PBEsol gives trigonal K₂PdC₂ [No. 164] (uniaxially strained by +1% along [0001]) (remark: without LO-TO splitting) a maximum zone-center phonon frequency (no LO-TO splitting) of 1803 cm^-1. When unstrained K2PdC2 (P-3m1) is measured, the highest zone-centre phonon is 1850 cm⁻¹ (powder, Raman).

r2SCAN gives TaVC2 [R3m] (remark: without LO-TO splitting) a maximum zone-center phonon frequency (no LO-TO splitting) of 659 cm^-1.

PBEsol predicts that wurtzite CdSe [No. 186] (pressure: 4 GPa) (remark: without LO-TO splitting) has a maximum zone-center phonon frequency (no LO-TO splitting) of 206 cm^-1.

PBEsol predicts that rhombohedral Sb [R-3m] (-1% biaxial strain in the (0001) plane) (remark: without LO-TO splitting) has a maximum zone-center phonon frequency (no LO-TO splitting) of 136 cm^-1. In experiments on Sb (R-3m), the highest zone-centre phonon is 150 cm⁻¹ (at room temperature, by Raman spectroscopy, on crystalline antimony of 99.999% purity).